{"formula": "tetragonal ordered RbMg0.5Zn0.5F3", "sg": "P4/mmm", "case": "+1.5% (001) biaxial strain, out-of-plane dimension fixed", "xc": "DFT (PBEsol)", "remark": "doubtful", "direction-averaged hole mass mh (harmonic mean) [m₀]": 1.206}
{"formula": "tetragonal Rb3MnF5", "sg": "P4/mbm", "xc": "PBE+U", "cell volume per atom [A^3/atom]": 21}
{"formula": "monoclinic Pt3NiGe2Si2", "sg": "Pm", "case": "+1.5% shear, axes [010] and [100]", "xc": "DFT (PBE)", "electronic DOS in a window of about ±0.2 eV centered on the Fermi energy [states/eV per atom]": 0.301, "E_strain [meV/atom]": 0.767, "shear stress [GPa]": 1.057}
{"formula": "tetragonal magnesium metatitanate (MgTiO3)", "sg": "I4/mcm", "case": "same cell size and shape as MgHfO3", "xc": "hybrid DFT (HSE06)", "computed band gap [eV]": 3.4, "experimental value": "unstrained MgTiO3 (geikielite, R-3): band gap = 3.7 eV"}
{"formula": "monoclinic ZrMoO5", "sg": "Pm", "case": "+2% (010) biaxial strain, out-of-plane dimension fixed", "xc": "DFT (PBE)", "remark": "doubtful", "effective mass of electrons [m₀]": 0.73}
{"formula": "tetragonal ordered MgZr0.5Ti0.5O3", "sg": "P4/mmm", "xc": "DFT (PBE)", "remark": "doubtful", "direction-averaged hole mass mh (harmonic mean) [m₀]": 1.659}
{"formula": "NaCl-type caesium fluoride", "xc": "DFT (PBEsol)", "remark": "without LO-TO splitting", "highest Γ-point phonon frequency [1/cm]": 119, "experimental value": "CsF (Fm-3m): highest zone-centre phonon = 127 cm⁻¹ (film, far-infrared transmission)"}
{"formula": "cubic SrPbTi2O6", "sg": "Fm-3m", "case": "same cell size and shape as SrCaTi2O6", "xc": "DFT (PBEsol)", "nearest-neighbor distance averaged over all atoms [Å]": 2.094, "average nearest-neighbor distance at the 12-coordinate Pb site [Å]": 2.735}
{"formula": "C15 MgZn2", "sg": "Fd-3m", "xc": "DFT (PBEsol)", "cell volume per atom [A^3/atom]": 16, "experimental value": "MgZn2 (P63/mmc): volume = 16.23 Å³/atom (diffraction)"}
{"formula": "trigonal ordered AlTe0.5Se0.25S0.25", "sg": "P3m1", "xc": "DFT (LDA)", "computed band gap [eV]": 0.8}
{"formula": "NaLi2Bi3S6", "sg": "C2/m", "case": "+3% biaxial strain in the (010) plane, other dimensions held", "xc": "DFT (r2SCAN)", "remark": "without LO-TO splitting", "highest Γ-point phonon frequency [1/cm]": 252}
{"formula": "Sr2CaTi3O9", "sg": "P4/mmm", "case": "at 6 GPa", "xc": "rigid-ion Morse (force field)", "cell volume per atom [A^3/atom]": 11}
{"formula": "hexagonal-diamond germanium", "sg": "P6_3/mmc", "case": "-0.8% (10-10) biaxial strain", "xc": "Tersoff (force field)", "lowest optical phonon frequency at Γ (imaginary shown as negative) [1/cm]": 109.9}
{"formula": "trigonal SnPtS4", "sg": "P3m1", "case": "-0.8% (0001) biaxial strain", "xc": "GW (G0W0@LDA)", "computed band gap [eV]": 1.3}
{"formula": "rhombohedral AlBNAs", "sg": "R3m", "case": "same cell size and shape as AlBNP", "xc": "PBE+D3(BJ)", "lowest optical phonon frequency at Γ (imaginary shown as negative) [1/cm]": 145.2}
{"formula": "trigonal WCo2Cu", "sg": "P3m1", "xc": "MACE-MPA-0 (machine-learned potential)", "cell volume per atom [A^3/atom]": 13}